With DFT-PBEsol, we obtain for the (010) surface of BiF3 in Pnma (7.2 Å film) an ionization energy of 8.31 eV.
Calculations on SnGeS2 in Pmc21 with PET-OMAD-S (machine-learned potential) (remark: doubtful: it includes the strain energy of another functional's geometry) yield a formation energy of -0.37 eV per atom.
With PBE+D3(BJ), we obtain for a S-for-Br substitution (SBr) in α-titanium nitride bromide in Pmmn (25% S) (remark: doubtful: the moment doesn't fit the electron count, so bands are partly filled on this k-mesh) a computed widest gap near the Fermi level of 0.559 eV and a computed gap between filled and empty levels of 0.000 eV.
With DFT-PBEsol, we obtain for a Pb-for-Al substitution (PbAl) in calcite-type aluminum orthoborate (1 in 8) a net spin moment of the cell of 1 μB and a largest spin moment on one atom of 0.182 μB.
With DFT-PBEsol, we obtain for monoclinic ZnSiS3 in Cc (remark: without LO-TO splitting) a highest zone-center phonon of 597 cm⁻¹.
With SevenNet-l3i5 (machine-learned potential), we obtain for monoclinic Sn2GeW3O15 in Cm a volume of 12.7 Å³ per atom.
Calculations on Sc2O3 in P-3m1 with DFT-PBEsol yield a volume of 10.8 Å³ per atom. When Sc2O3 (Ia-3) is measured, the volume is 11.92 Å³/atom (diffraction).
With DFT-PBE, we obtain for a neutral As-on-P antisite (site 2 of 3) in Nb6AsP5 in C2 (36-atom cell, from the pure elements) a formation energy of 0.74 eV.
With r²SCAN+D4, we obtain for a (11-20)-oriented surface of trigonal MgZnSe2 in P3m1 (6.2 Å film) a computed band gap of 3.05 eV.
With RPBE, we obtain for a (010)-oriented surface of orthorhombic TiGeSi in Fdd2 (8.6 Å film) (remark: doubtful: it includes the strain energy of another functional's geometry) a surface energy of 1.52 J/m².
Calculations on a (110)-oriented surface of orthorhombic Ti2CuAl in Pmmm (4.6 Å film) with DFT (LDA) (remark: doubtful: it includes the strain energy of another functional's geometry) yield a surface energy of 2.00 J/m².
Calculations on a two-dimensional (2D) nanosheet of rhombohedral InSbSeTe2 in R3m (3 layers) with DFT (LDA) yield a computed band gap of 0.00 eV.